| compound | space group | functional | shear modulus of elasticity [GPa] | Young's modulus of elasticity [GPa] | expt. |
|---|---|---|---|---|---|
| Cu2ZnSnTe3Se | Cm | r2SCAN+rVV10 | 24 | 64 | - |
| YAl3O6 | C2/c | DFT-r2SCAN | 90 | 230 | - |
| Pd4Ge | P-421c | DFT-r2SCAN | 29 | 83 | - |
| PbCu2FeTe4 | I-42m | DFT-r2SCAN | 16 | 42 | - |
| antiperovskite Ca3SnO | Pm-3m | DFT-r2SCAN | 52 | 121 | - |
| AgZn2InTe4 | I-4 | DFT-r2SCAN | 19 | 50 | - |
| Cd2MnTe3 | P3m1 | DFT-r2SCAN | 14 | 37 | - |
| Li3MgNi4O8 | R-3m | DFT-r2SCAN | 84 | 215 | - |
| beta-RuP4 | P-1 | DFT-r2SCAN | 116 | 280 | - |
| Y2Zn3 | Cmcm | DFT-r2SCAN | 39 | 97 | - |
| ScMoSi | Pnma | DFT-r2SCAN | 93 | 230 | - |
| ScTi4N5 | Immm | DFT-r2SCAN | 194 | 472 | - |
| Fe4CoAl2 | R-3m | DFT-r2SCAN | 80 | 205 | - |
| Cu2MgSnSe4 | I-4 | r2SCAN+rVV10 | 22 | 59 | - |
| MoAlB MAB phase | - | DFT-r2SCAN | 155 | 378 | shear modulus = 151.2 GPa (layered orthorhombic MoAlB, ceramic, 300 K, resonant ultrasound spectroscopy), Young's modulus = 372.9 GPa (layered orthorhombic MoAlB, ceramic, 300 K, resonant ultrasound spectroscopy) |
| BaBS3 | P1 | r2SCAN+rVV10 | 13 | 34 | - |
| TiFeCo2 | Fm-3m | DFT-r2SCAN | 104 | 262 | - |
| YGeO | P4/nmm | DFT-r2SCAN | 25 | 67 | - |
| Nd4NiMn3O12 | P-1 | r2SCAN+U | 77 | 202 | - |
| Ni3As2 | Ibam | DFT-r2SCAN | 58 | 154 | - |
| anti-Ruddlesden–Popper Ca4As2O | I4/mmm | r2SCAN+rVV10 | 47 | 113 | - |
| Y4BSe3 | Cmmm | DFT-r2SCAN | 55 | 133 | - |
| Mg2SiO4 | Cmc21 | DFT-r2SCAN | 103 | 261 | Mg2SiO4 (forsterite, Pnma): Young's modulus = 201.39 GPa; Mg2SiO4 (β): shear modulus = 114 GPa (298 K, Voigt-Reuss-Hill average) |
| ThSe2 | Pnma | r2SCAN+rVV10 | 33 | 87 | - |
| LuCu4Al8 | I4/mmm | DFT-r2SCAN | 73 | 180 | - |
| Lu2GeTe | R-3m | DFT-r2SCAN | 47 | 114 | - |
| Fe3NiAs4 | Pm | DFT-r2SCAN | 77 | 185 | - |
| perfluoropentacene (C22F14) | P21/c | r2SCAN+D4 | 7 | 17 | - |
| AlAsO3 | R-3 | r2SCAN+rVV10 | 38 | 92 | - |
| CaFe4O6 | Cmcm | r2SCAN+rVV10 | 77 | 204 | - |
| Sc3AgS | Pnma | DFT-r2SCAN | 41 | 105 | - |
| Rb2K12Se7 | R-3 | DFT-r2SCAN | 8 | 21 | - |